First-principles data

## VF2 [No. 164]
r2SCAN+U+rVV10 results
bulk elastic modulus: 48 GPa

## Pt2TiO6 [No. 136]
r2SCAN results
bulk elastic modulus: 257 GPa

## BiNF [R3m]
r2SCAN+rVV10 results
bulk elastic modulus: 114 GPa

## CrIr2O6 [No. 136]
r2SCAN+U results
bulk elastic modulus: 266 GPa

## Ti3TaS4 [No. 187]
r2SCAN results
bulk elastic modulus: 163 GPa

## Nb2InN [No. 194]
r2SCAN results
bulk elastic modulus: 163 GPa

## HfFe6Sn6 [No. 191]
r2SCAN results
bulk elastic modulus: 114 GPa

## WTc3 [No. 131]
r2SCAN results
bulk elastic modulus: 315 GPa

## Cr2NbN3 [No. 194]
r2SCAN results
bulk elastic modulus: 292 GPa

## C22H3 [No. 2]
r2SCAN+rVV10 results
bulk elastic modulus: 135 GPa

## stannite Cu2HgSnTe4
r2SCAN results
bulk elastic modulus: 49 GPa

## CoBe2 [No. 189]
r2SCAN results
bulk elastic modulus: 185 GPa

## GeSe [No. 58]
r2SCAN+rVV10 results
bulk elastic modulus: 29 GPa
experiment: GeSe (Pnma): bulk modulus 37.9 GPa

## Zr2InN MAX phase
r2SCAN results
bulk elastic modulus: 143 GPa

## SrCa3Cd2 [No. 191]
r2SCAN results
bulk elastic modulus: 22 GPa

## TiGeO4 [No. 65]
r2SCAN+rVV10 results
bulk elastic modulus: 247 GPa